Simulation summary

Formula & Symmetry & Case & Method & Remark & Result & experiment \\
\hline
orthorhombic SnO & Pca2_1, no. 29 & under an applied pressure of 2 GPa & rVV10 & - & lowest q = 0 optical phonon frequency ν_opt (minus sign if imaginary) 81.20 cm⁻¹ & - \\
monoclinic InAlB2N4 & Pm, no. 6 & - & PBEsol & - & static k value 14.1 & - \\
orthorhombic Hf4In & Immm, no. 71 & - & PBEsol & - & density of states within about 0.4 eV of the Fermi energy 1.035 states/eV per atom; highest zone-center phonon frequency of the computed cell 154.7 cm⁻¹ & - \\
CdSb2 & P43212 & - & r2SCAN+D3(BJ) & without LO-TO splitting & top zone-centre optical mode 187 cm⁻¹ & - \\
SrCaNCl & R-3m & - & r²SCAN & - & lowest q = 0 optical phonon frequency ν_opt (minus sign if imaginary) 54.56 cm⁻¹ & - \\
tetragonal MgGa2Te4 & I-4, no. 82 & - & SevenNet-0 (machine-learned potential) & - & shear modulus (VRH average) 10.22 GPa; modulus of elasticity (Hill average) 26.53 GPa; elastic tensor component C11 28.31 GPa; elastic tensor component C12 16.73 GPa; elastic tensor component C13 18.56 GPa; elastic tensor component C33 33.68 GPa & - \\
rhombohedral RbYS2 & R3m, no. 160 & - & PET-OMat-S (machine-learned potential) & - & cell volume per atom 27.8 Å³ per atom & RbYS2 (R-3m): volume 26.95 Å³/atom (302 K, diffraction) \\
cubic LuB6 & Pm-3m, no. 221 & - & PBEsol & without LO-TO splitting & top zone-centre optical mode 1396 cm⁻¹ & - \\
monoclinic In3AlSe6 & Cm, no. 8 & - & DSH & - & theoretical electronic band gap 1.35 eV & - \\
CdMg4SSe4 & I-4m2 & - & evGW@r2SCAN & - & theoretical electronic band gap 3.92 eV & - \\
orthorhombic InAl3P2As2 & Amm2, no. 38 & +1.2% uniaxial deformation along [100] & r²SCAN & without LO-TO splitting & top zone-centre optical mode 401 cm⁻¹ & - \\
AgAu2In & P4/mmm & - & HSE06 & - & density of states within about 0.4 eV of the Fermi energy 0.244 states/eV per atom; highest zone-center phonon frequency of the computed cell 147.7 cm⁻¹ & - \\
orthorhombic Sc3Hf2AlRh6 & Immm, no. 71 & - & BLYP & doubtful: it includes the strain energy of another functional's geometry & energy of mixing ΔE_mix (reference states: ScHfRh2 and ScAlRh2, both in space group Fm-3m) 13.50 meV/atom & - \\
tetragonal AgBS2 & I-42d, no. 122 & - & r2SCAN+D4 & - & cell volume per atom 15.9 Å³ per atom & - \\
CsKOsO4 & I-4 & - & PBEsol & without LO-TO splitting & top zone-centre optical mode 884 cm⁻¹ & - \\
Na2CaPbCl6 & R3 & - & PBEsol+D3(BJ) & - & direction-averaged optical dielectric constant 3.110; directionally averaged long-wavelength refractive index 1.764; birefringence (ne − no) -0.006 & - \\